Computed values

Within HSE06, LuCuS₂ (Pnma) is found to have a calculated band gap E_g of 2.71 eV.
Within G0W0 with spin-orbit coupling, Cs2CdO2 (I4/mmm) is found to have a calculated band gap E_g of 3.84 eV.
Within PBEsol, Al2O3 (Pna21) is found to have a calculated band gap E_g of 4.95 eV. As measured, Al2O3 (R-3c) has a band gap of 8.8 eV.
Within G0W0 with spin-orbit coupling, cubic cesium tin bromide is found to have a calculated band gap E_g of 0.83 eV.